Within r²SCAN, AgIn7Nb8F48 (No. 148) is found to have an atomic volume of 18.8 Å³/atom.
Within r²SCAN, Hf3PtN (Cmcm) is found to have an atomic volume of 16.5 Å³/atom.
Ti3Se3S (No. 176) was studied in r²SCAN+rVV10, where its atomic volume equals 20.4 Å³/atom.
Within r²SCAN, Ni47RhGe16 (No. 139) is found to have an atomic volume of 11.1 Å³/atom.
SrPd2Al (Pmmn) was studied in r²SCAN, where its atomic volume equals 22.1 Å³/atom.
Within r²SCAN, Ti12AlSi3C8 (No. 194) is found to have an atomic volume of 12.2 Å³/atom.
BaCrO4 (No. 88) was studied in r²SCAN, where its atomic volume equals 15.7 Å³/atom. In experiments on BaCrO4 (Pnma), the volume is 15.38 Å³/atom (diffraction).
scheelite-type PbWO4 (I41/a) was studied in r²SCAN+rVV10, where its atomic volume equals 14.8 Å³/atom. In experiments on PbWO4 (I41/a), the volume is 14.91 Å³/atom (1 K, diffraction).
Ag7Cd6 (No. 166) was studied in r²SCAN+rVV10, where its atomic volume equals 19.1 Å³/atom.
Within r²SCAN, Rh4Ge (No. 65) is found to have an atomic volume of 14.9 Å³/atom.
Within r²SCAN, Ta2Nb3 (No. 69) is found to have an atomic volume of 18.0 Å³/atom.
Within r²SCAN, ScRu2Sb (Fm-3m) is found to have an atomic volume of 16.0 Å³/atom.